Q: What does SevenNet-l3i5 (machine-learned potential) give for AuCu$_{2}$In$_{2}$NiTa$_{2}$ (space group P-4m2) (remark: doubtful: it relaxed to a cell whose proportions differ from the given one's by over 8%)?
A: The average volume per atom is 16.0 Å3/atom.

Q: What does SG4 give for Au4AgSb (space group Cmmm)?
A: The formation enthalpy is 0.00 eV/atom.

Q: What does optB88-vdW give for As$_{2}$SeTe$_{2}$ (space group R-3m) (remark: doubtful)?
A: The m$_{h}$* (harmonic average over directions) is 0.255 m0.

Q: What does DFT (r2SCAN) give for AuO$_{6}$ScSr$_{2}$ (space group Fm-3m) (remark: doubtful)?
A: The CBM effective mass is 0.51 m0.

Q: What does TPSS give for C$_{16}$H$_{8}$N$_{2}$ (space group P-1) (external pressure of 3 GPa)?
A: The theoretical direct gap E$_{g}$,dir is 1.396 eV.

Q: What does WC give for LaS$_{6}$Sc$_{3}$ (space group Imm2)?
A: The theoretical E$_{gap}$ is 0.90 eV.

Q: What does DFT (r2SCAN) give for L12 triiron aluminide?
A: The bulk elastic modulus is 171 GPa.
In experiments on Fe3Al (Fm-3m), the bulk modulus is 144 GPa (single crystal, single-crystal elastic constants).

Task: estimate the HSE12 result for half-Heusler GePtTi.
Answer: theoretical E$_{gap}$ 1.80 eV

Q: What does DFT (r2SCAN) give for Ag$_{3}$Ba$_{3}$CaPd$_{3}$Sr$_{2}$ (space group C2)?
A: The average DOS within approximately ±0.4 eV of the Fermi level is 0.483 states/eV per atom.

Q: What does SevenNet-l3i5 (machine-learned potential) give for As$_{3}$Be$_{2}$NSi$_{2}$ (space group C2)?
A: The bulk elastic modulus is 91 GPa.

Task: estimate the TM result for GaRu$_{2}$Sc$_{3}$ (space group P4/mmm).
Answer: average volume per atom 17.0 Å3/atom

Task: estimate the rev-vdW-DF2 result for As4SO7 (space group P-1) (at 1.5 GPa).
Answer: theoretical E$_{gap}$ 2.26 eV

Task: estimate the DFT (PBEsol) result for AuMn$_{4}$Ta (space group F-43m).
Answer: calculated density 13.22 g/cm³, mean distance to the closest neighbouring atom 2.474 Å, unit-cell edge length a 6.696 Å and ⟨d⟩ from the Mn site to its 6 NNs 2.368 Å

Q: What does hybrid DFT (HSE06) give for Cr6CSe2 (space group C2/m) (on the lattice of Ti6CSe2) (remark: doubtful)?
A: The magnetic moment is 1.07 μB per atom.

Q: What does DFT (r2SCAN) give for Al$_{5}$CoNi$_{4}$ (space group P4/mmm)?
A: The average volume per atom is 11.6 Å3/atom.

Task: estimate the DFT (PBEsol) result for Pb₂FeMoO₆ (space group I4/m).
Answer: average DOS within approximately ±0.2 eV of the Fermi level 0.212 states/eV per atom, DOS spin polarization near E$_{F}$ -99.80 % and largest on-site spin moment 3.712 μB

Task: estimate the hybrid DFT (HSE06) result for PtMnPb2O6 (space group R-3).
Answer: theoretical E$_{gap}$ 0.00 eV

Task: estimate the r2SCAN+SOC result for PbTa$_{2}$ (space group I4/mmm).
Answer: average volume per atom 19.7 Å3/atom

Q: What does DFT (PBEsol) give for Mg3SnPb2As3Sb3 (space group Cm)?
A: The bulk elastic modulus is 37 GPa.

Q: What does DFT (PBEsol) give for Fe$_{7}$Mn$_{3}$Ni$_{3}$Pd (space group P4mm) (remark: doubtful)?
A: The average DOS within approximately ±0.4 eV of the Fermi level is 1.026 states/eV per atom, the DOS spin polarization near E$_{F}$ is -15.08 %, the VRH shear modulus G is 119.7 GPa, the Hill Young's modulus E$_{H}$ is 300.8 GPa, the C$_{11}$ is 444.1 GPa and the C$_{12}$ is 32.43 GPa.

Q: What does DFT (r2SCAN) give for CuFSSr (space group P4/nmm)?
A: The median of the energy distribution of optical transitions is 6.815 eV.

Q: What does DD-r2SCANH give for O$_{10}$RhSi$_{4}$ (space group P4/ncc)?
A: The largest on-site spin moment is 1.711 μB.

Q: What does DFT (r2SCAN) give for AgCu$_{2}$GaS$_{4}$ (space group Pmn2$_{1}$) ([001] axis strained uniaxially by -2%)?
A: The average DOS within approximately ±0.4 eV of the Fermi level is 0.672 states/eV per atom, the strain energy per atom is 2.374 meV atom⁻¹ and the uniaxial stress σ (positive in tension) is -1.975 GPa.

Q: What does PBEsol+D3(BJ) give for HgAlInS2Te2 (space group C2)?
A: The formation enthalpy is -0.51 eV/atom.

Task: estimate the DFT (LDA) result for Co8Fe4AlSi3 (space group Pm-3m) (+3% biaxial strain in the (001) plane).
Answer: average DOS within approximately ±0.4 eV of the Fermi level 1.035 states/eV per atom, DOS spin polarization near E$_{F}$ -58.91 % and largest on-site spin moment 2.653 μB

Q: What does optB88-vdW give for GaHfNi (space group P-62m)?
A: The average DOS within approximately ±0.2 eV of the Fermi level is 0.345 states/eV per atom.

Q: What does HSE12s give for Ag$_{2}$MgSe$_{4}$Zr (space group I-4)?
A: The average volume per atom is 27.8 Å3/atom.

Task: estimate the N12 result for Fe$_{5}$Mn$_{4}$Zr (space group P4/mmm) (external pressure of 6 GPa).
Answer: magnetic moment 1.25 μB per atom

Task: estimate the HSE06+D3(BJ) result for S$_{8}$Se$_{2}$Sn$_{4}$Ti (space group C2/m).
Answer: theoretical direct gap E$_{g}$,dir 1.474 eV

Task: estimate the PET-OMat-S (machine-learned potential) result for GdHfN$_{2}$ (space group R-3m).
Answer: formation enthalpy -1.80 eV/atom

Task: estimate the MACE-MPA-0 (machine-learned potential) result for RbCoGaF6 (space group P-31m).
Answer: VRH shear modulus G 12.25 GPa, Hill Young's modulus E$_{H}$ 31.89 GPa, ω$_{max}$(Γ) of the simulation cell 449.2 cm^-1, configurational energy (P312 ordering taken as zero) 142.1 meV atom⁻¹, Poisson's ratio (Voigt–Reuss–Hill average) 0.301 and polycrystalline P-wave velocity 3.543 km/s

Q: What does WC give for Cr$_{2}$HfN$_{2}$Ti (space group Pm)?
A: The magnetic moment is 0.25 μB per atom.